Simulation summary

| crystal | space group | system | lab value | method | remark | computed bandgap energy [eV] |
|---|---|---|---|---|---|---|
| Sb2Te3 | R-3m | - | band gap = 0.3 eV (rhombohedral) | PBEsol+D3 | - | 0.00 |
| HfZrO4 | P21/c | (001) surface, 10.7 Å film | - | DFT-r2SCAN | - | 4.15 |
| (111) HfRh3 surface | #221 | 9.1 Å thick | bulk HfRh3 (Cu3Au type, Pm-3m): band gap = 0 eV (a metal, no gap) | DFT-PBE | - | 0.00 |
| (010) PtPdGeSi surface | #26 | 18.3 Å thick | - | revPBE | - | 0.00 |
| ordered InSe0.5S0.5 | #186 | two-dimensional (2D) nanosheet, 3-layer slab | - | PBE+D3 | - | 0.90 |
| gallium arsenide (GaAs) | - | (110) face, 4.0 Å thick | bulk GaAs (sphalerite, F-43m): band gap = 1.42 eV (298 K) | DFT-r2SCAN | - | 1.82 |
| MnPS3 | C2/m | sheet, 1 layer | bulk MnPS3 (C2/m): band gap = 3.0 eV | r2SCAN+rVV10 | not the ground state | 0.87 |
| InAlPAs | Pmn21 | - | - | DFT (LDA) | - | 0.84 |
| FeCo2 | #139 | - | - | DFT (LDA) | - | 0.00 |
| GeSc2SeTe3 | #44 | - | - | DFT-PBE | - | 0.31 |
| (010) CrTiHfN3 surface | #44 | 6.5 Å thick | - | vdW-DF-cx | - | 0.00 |
| dizirconium silicide (Zr2Si) | #140 | (100) face, 13.1 Å thick | bulk Zr2Si (tetragonal, I4/mcm): band gap = 0 eV (metallic, no gap) | DFT-PBEsol | - | 0.00 |
| (001) B20 cobalt monosilicide surface | #198 | 6.6 Å thick | - | DFT (LDA) | - | 0.00 |
| (001) PdAu4 surface | #12 | 18.0 Å thick | - | DFT-PBE | - | 0.00 |
| ZrSeTe | P3m1 | sheet, 4 layers | - | DFT-PBE | - | 0.00 |
| cinnabar-type HgSe | P3121 | - | HgSe (F-43m): band gap = 0.0 eV (zero-gap material) | DFT-PBEsol | - | 0.63 |